## RbCuFeF6 [No. 1]
r2SCAN results
spin polarisation of the current along its most favourable direction: 0.0 %
maximum altermagnetic splitting ΔE_max: 0.00 eV
average altermagnetic (AM) splitting of opposite-spin bands: 0.000 eV

## PdSnTe [Pca21]
r2SCAN+rVV10 results
mean atomic volume: 23.3 Å^3/atom

## CaLu2Te4 [No. 12]
r2SCAN+rVV10 results
mean atomic volume: 33.1 Å^3/atom

## CdRu2O6 [P42/mnm]
r2SCAN results
site magnetic moment (max.): 1.22 μ_B
spontaneous magnetization: 0.00 T
energy gain of the FM state over the most stable alternative spin configuration: -182 meV per magnetic atom

## BiF3 [Pm-3m]
r2SCAN results
mean atomic volume: 23.2 Å^3/atom
observed: BiF3 (Fm-3m): volume = 12.09 Å³/atom (295 K, diffraction)

## TlHg2GaSe4 [No. 114]
HSE06 results
calculated bandgap: 2.23 eV

## CeIrAl4 [No. 63]
r2SCAN results
site magnetic moment (max.): 0.80 μ_B
spontaneous magnetization: 0.09 T
abs(P(EF)): 31 %
energy gain of the FM state over the most stable alternative spin configuration: 1 meV per magnetic atom

## witherite (BaCO3) [No. 62]
HSE06 results
mean atomic volume: 15.4 Å^3/atom
observed: volume = 15.23 Å³/atom (298 K, diffraction)

## MoP3S2 [No. 166]
r2SCAN+rVV10 results
magnetic moment: 0.00 Bohr magnetons per atom

## LuAuGe [Pnma]
r2SCAN results
heat of formation: -0.79 eV atom⁻¹

## InCl [No. 63]
r2SCAN+rVV10 results
heat of formation: -1.00 eV atom⁻¹
observed: InCl (cubic, P213): formation enthalpy = -186.2 kJ/mol, or -0.9649 eV/atom (298 K)

## Ba2BiFeO6 [No. 225]
r2SCAN+U results
heat of formation: -2.18 eV atom⁻¹

## double perovskite Ba2NiMoO6
r2SCAN results
theoretical density: 6.69 g/cm3
formation energy ΔEcp relative to the most competing phases: -24 meV per atom
crystal binding energy relative to isolated atoms: 5.66 eV atom⁻¹

## PdAl [No. 198], compare: mixture
LDA results
calculated Kohn–Sham gap in the local-density approximation (LDA): 0.00 eV

## KAlSi [P63/mmc]
LAK results
magnetic moment: 0.00 Bohr magnetons per atom

## HBO [No. 155]
r2SCAN results
theoretical density: 1.11 g/cm3
formation energy ΔEcp relative to the most competing phases: 104 meV per atom
crystal binding energy relative to isolated atoms: 5.12 eV atom⁻¹